{"formula": "TaMo", "sg": "C2/m", "xc": "PBEsol", "electron-phonon coupling constant λ": 0.301, "electrons' mean free path at 300 K [nm]": 12.30}
{"formula": "V3In", "sg": "Pm-3n", "xc": "PBEsol+DMFT", "largest lasting moment of a d shell in the paramagnet [μB]": 0.583, "largest instantaneous moment of a d shell [μB]": 2.007, "mass enhancement of the quasiparticles": 1.551}
{"formula": "Cs₂RbIrCl₆", "sg": "Fm3̄m, no. 225", "xc": "vdW-DF3-opt2", "remark": "without LO-TO splitting", "highest zone-center phonon [cm⁻¹]": 342}
{"formula": "Sc₆Al₂O", "sg": "Fm3̄m, no. 225", "xc": "PBEsol", "remark": "without LO-TO splitting", "highest zone-center phonon [cm⁻¹]": 456}
{"formula": "AgGa₄AlS₈", "sg": "P4̄2m, no. 111", "xc": "TM", "remark": "doubtful: the cell isn't fully relaxed", "volume [Å³ per atom]": 21.1}
{"formula": "MgCu₂GeSeTe₃", "sg": "Cm, no. 8", "xc": "HSE06", "remark": "doubtful", "electron effective mass [electron masses]": 0.31}
{"formula": "Ti₂RhAl₃", "sg": "P3m1, no. 156", "xc": "r2SCAN", "formation energy [eV per atom]": -0.34}
{"formula": "hexagonal PdTe", "case": "uniaxially strained by -2.25% along [0001], zero transverse strain", "xc": "HSE06", "density of states within about 0.2 eV of the Fermi level [states/eV per atom]": 0.381, "mean Fermi velocity [10⁵ m/s]": 6.986, "energy relative to the unstrained cell [meV/atom]": 5.713, "uniaxial stress, positive in tension [GPa]": -3.988}
{"formula": "NbRuAs", "sg": "F4̄3m, no. 216", "case": "in the unit cell of NbRuSb", "xc": "HSE06", "calculated band gap [eV]": 1.17}
{"formula": "InB₃AsSb₃", "sg": "P3m1, no. 156", "xc": "vdW-DF-C09", "density of states within about 0.2 eV of the Fermi level [states/eV per atom]": 0.265}
{"formula": "YSc₆GaN₈", "sg": "Cmmm, no. 65", "xc": "r2SCAN", "lowest optical phonon at the zone centre (negative if imaginary) [cm⁻¹]": 59.40}
{"formula": "ZrZnGa2", "sg": "P4/mmm", "xc": "r2SCAN", "lattice constant a [Å]": 4.067, "lattice constant c [Å]": 3.995, "density [g/cm³]": 7.439, "mean distance to the nearest neighbour [Å]": 2.850}
{"formula": "SrMg₂S₃", "sg": "P3̄m1, no. 164", "xc": "PET-MAD-S 1.6 (machine-learned potential)", "remark": "without LO-TO splitting", "highest zone-center phonon [cm⁻¹]": 364}
{"formula": "AuIn2", "sg": "I4/mcm", "xc": "r2SCAN", "volume [Å³ per atom]": 22.2, "measured": "AuIn2 (Fm-3m): volume 22.91 Å³/atom (diffraction)"}
{"formula": "LiIrSe2", "sg": "R-3m", "case": "on the lattice of LiIrS2", "xc": "BEEF-vdW", "calculated band gap [eV]": 0.55}
{"formula": "TaSiGe", "sg": "P3212", "xc": "r2SCAN", "lowest optical phonon at the zone centre (negative if imaginary) [cm⁻¹]": 94.89}
{"formula": "LiZrNO", "sg": "Pmmn, no. 59", "xc": "SevenNet-l3i5+D3(BJ) (machine-learned potential)", "volume [Å³ per atom]": 10.8}
{"formula": "L12-ordered CoPt₃", "xc": "r2SCAN", "lattice constant a [Å]": 3.870, "density [g/cm³]": 18.45, "mean distance to the nearest neighbour [Å]": 2.737, "mean distance from Pt to its 12 nearest neighbours [Å]": 2.737, "measured": "a = 3.831 Å (Cu3Au (L1_2) type, ordered at 700 C)"}
{"formula": "cubic GaAs", "xc": "r2SCAN", "Poisson's ratio (Hill average)": 0.231, "Vickers hardness (empirical estimate) [GPa]": 7.196, "longitudinal speed of sound in a polycrystal [km/s]": 5.078, "transverse speed of sound in a polycrystal [km/s]": 3.005, "elastic Debye temperature [K]": 349.7, "measured": "Poisson's ratio 0.29 (sphalerite), Knoop hardness 750 kgf/mm² (50 g load), longitudinal speed of sound 5.09 km/s (298 K), transverse speed of sound 3.35 km/s (300 K), Debye temperature 345 K (zincblende, 0 K, from elastic constants)"}
{"formula": "Ti₆Al₂N", "sg": "P3̄m1, no. 164", "xc": "PET-OMat-S (machine-learned potential)", "shear modulus (Hill average) [GPa]": 70.21, "Young's modulus (Hill average) [GPa]": 177.7, "elastic constant C11 [GPa]": 218.6, "elastic constant C12 [GPa]": 86.10, "elastic constant C13 [GPa]": 71.32, "elastic constant C33 [GPa]": 241.5}
{"formula": "B2 RhMn", "xc": "MS2", "density of states within about 0.2 eV of the Fermi level [states/eV per atom]": 0.670, "mean Fermi velocity [10⁵ m/s]": 4.535, "spin polarisation near the Fermi level [%]": 79.49, "largest spin moment on one atom [μB]": 3.496, "measured": "RhMn (tetragonal CuAu (L1_0) type, P4/mmm): ordered moment 2.3 μB (for Mn, 77 K, neutron diffraction)"}
{"formula": "CaZn₂TeO₆", "sg": "R3, no. 146", "xc": "DD-r²SCANH", "calculated band gap [eV]": 5.13}
{"formula": "SrGaB₂O₆", "sg": "R3̄, no. 148", "case": "+1% biaxial strain parallel to (0001), zero out-of-plane strain", "xc": "PBEsol", "calculated band gap [eV]": 0.00}
{"formula": "EuOH", "sg": "R3̄m, no. 166", "case": "-4.5% equibiaxial strain in (0001)", "xc": "r2SCAN", "volume [Å³ per atom]": 12.8}
{"formula": "Ti2CN4", "sg": "P-3m1", "case": "on the lattice of Hf2CN4", "xc": "GW (G0W0@r²SCAN)", "calculated smallest direct gap [eV]": 2.362}
{"formula": "ZnGaNO", "sg": "Pmc21", "case": "on the lattice of ZnAlNO", "xc": "HSE06", "calculated smallest direct gap [eV]": 2.941}
{"formula": "pyrite-type SiO2", "sg": "Pa-3", "case": "at 6 GPa", "xc": "BKS (force field)", "volume [Å³ per atom]": 7.0, "measured": "SiO2 (P3121) at ambient pressure: volume 12.58 Å³/atom (diffraction)"}
{"formula": "ZrTiAl₆", "sg": "P4/mmm, no. 123", "xc": "SCAN", "remark": "doubtful: it includes the strain energy of another functional's geometry", "formation energy [eV per atom]": -0.45}
{"formula": "4H-SnS₂", "sg": "P6₃mc, no. 186", "xc": "mTASK", "calculated smallest direct gap [eV]": 2.611, "measured": "SnS2 (CdI2 type, P-3m1): smallest direct gap 2.88 eV (single crystal, forbidden direct transitions, optical absorption)"}
{"formula": "ScCuGe", "sg": "P6̄2m, no. 189", "xc": "PBEsol", "density of states within about 0.2 eV of the Fermi level [states/eV per atom]": 0.172}
{"formula": "SrYAuSTe₂", "sg": "Cmcm, no. 63", "xc": "r2SCAN", "remark": "doubtful", "mean electronic relative permittivity": 8.479, "long-wavelength refractive index (mean over directions)": 2.912}
{"formula": "TaW₂B₆", "sg": "R3̄m, no. 166", "case": "uniaxially strained by -0.5% along [112̄0]", "xc": "mBEEF", "volume [Å³ per atom]": 8.7}